Computed values

Zr2GeSiO8 (space group I-4), under uniaxial strain of -3.6% in the [001] direction
functional: HSE06@PBE
calculated direct band gap: 6.216 eV

BaPbZr2O6 (space group Pmm2), at 2.5 GPa
functional: HSE06@PBE
calculated direct band gap: 5.029 eV

Sb2SSeI2 (space group Pmn2_1), uniaxial ε_[010] = +2.4%, ε_⊥ = 0
functional: PBE+D3(BJ)
calculated direct band gap: 1.533 eV

bismuth trifluoride (space group Pnma), (001)-plane biaxial strain: +2%
functional: HSE06@PBE
calculated direct band gap: 6.766 eV

OsGe (space group P2_13), (111)-plane biaxial strain: +0.8%
functional: DFT-PBE
calculated direct band gap: 0.334 eV

In3GaSe3S (space group P3m1), +2% biaxial strain in the (0001) plane
functional: DFT-HSE06
calculated direct band gap: 0.767 eV

CdZn2S2Se (space group P3m1), +1.2% biaxial strain in the (0001) plane
functional: DFT-PBEsol
calculated direct band gap: 0.680 eV

Na2TaNbO6 (space group R-3)
functional: PW91
calculated direct band gap: 2.377 eV

wurtzite GeC (space group P63mc), at 4.5 GPa
functional: GFN1-xTB (tight binding)
calculated direct band gap: 3.296 eV

K2LiLuCl6 (space group R-3m)
functional: r²SCAN+rVV10
calculated direct band gap: 5.670 eV

SnWO5 (space group Pm), (001)-plane biaxial strain: +1.6%
functional: DFT-r2SCAN
calculated direct band gap: 1.432 eV

Mo2SeTe3 (space group P3m1), under uniaxial strain of +1% in the [11-20] direction
functional: PBE+D3(BJ)
calculated direct band gap: 0.877 eV

Al2B4N5P (space group P3m1), at 3 GPa
functional: r²SCAN+D3(BJ)
remark: doubtful: the gap is so narrow that the bands may be crossed or inverted
calculated direct band gap: 0.028 eV

boron subphosphide (space group R-3m), (10-10)-plane biaxial strain: -1%
functional: HSE06@PBE
remark: doubtful: the step to a band edge, which was taken from another method's bands, may not hold here
calculated direct band gap: 3.457 eV

tetragonal BaTiO3 (space group P4mm), +0.5% uniaxial strain along [100]
functional: DFT-PBEsol
calculated direct band gap: 2.178 eV
measured: unstrained BaTiO3 (tetragonal, P4mm): smallest direct gap 3.13 eV (single crystal, 298 K, from k^2 extrapolation, optical absorption edge)

cubic zirconia
functional: GW (G0W0 from PBE)
calculated direct band gap: 5.113 eV
measured: ZrO2 (monoclinic, P21/c): smallest direct gap 5.3 eV (electron energy loss spectroscopy)

W2SSe3 (space group C2/m), +3% biaxial strain in (100), no Poisson relaxation
functional: r²SCAN+D3(BJ)
calculated direct band gap: 1.354 eV

InAlP2 (space group P-4m2), under uniaxial strain of -0.5% in the [110] direction
functional: DFT-PBEsol
calculated direct band gap: 1.471 eV
measured: In0.5Al0.5P (zincblende random alloy, F-43m): smallest direct gap 2.6 eV (film, low-temperature optical absorption)

In2GaAlO6 (space group Cm), (001)-plane biaxial strain: -2%
functional: PBE0@PBE
calculated direct band gap: 3.901 eV

rhombohedral aluminum carbide
functional: DFT-r2SCAN
calculated direct band gap: 2.382 eV

Sn3Si2 (space group Cm), (001)-plane biaxial strain: -1%
functional: DFT-r2SCAN
calculated direct band gap: 0.569 eV

Sc2Y2AlN5 (space group R3m)
functional: DFT-PBE
calculated direct band gap: 1.083 eV

Ga3AlO6 (space group Cm), under uniaxial strain of +1% in the [010] direction
functional: HSE06@PBE
calculated direct band gap: 4.590 eV
measured: Al0.5Ga1.5O3 (alloy, monoclinic beta, C2/m): band gap 5.15 eV (film, XPS energy loss onset)

YTlTe2 (space group I4/mcm), using the ScTlTe2 cell parameters
functional: PBE0
calculated direct band gap: 1.947 eV

CsKMgSe2 (space group P-4m2), at 3 GPa
functional: GLLB-SC
calculated direct band gap: 4.496 eV

Si2CN4 (space group Aea2), (001)-plane biaxial strain: -2.4%
functional: PW91
calculated direct band gap: 4.388 eV

rhombohedral double perovskite Ba2BiTaO6
functional: DFT-PBE
calculated direct band gap: 2.581 eV
measured: Ba2BiTaO6 (R-3): band gap 3.2 eV (film, 40 nm, optical absorption)

tetragonal bismuth oxychloride (space group P4/nmm), under uniaxial strain of +4.5% in the [110] direction
functional: GW (G0W0 from PBE)
calculated direct band gap: 3.285 eV
measured: unstrained BiOCl (P4/nmm): smallest direct gap 3.5 eV (298 K, optical absorption)

Al2TeSe (space group R3m)
functional: GW (G0W0 from PBE)
calculated direct band gap: 2.240 eV

InGa5As3P3 (space group P3m1)
functional: r²SCANh
calculated direct band gap: 1.192 eV

rubidium aluminate (space group Fd-3m)
functional: DFT-r2SCAN
calculated direct band gap: 4.276 eV

yttrium(III) selenide (space group Pnma), (001)-plane biaxial strain: -1%
functional: HSE06@PBE
calculated direct band gap: 1.140 eV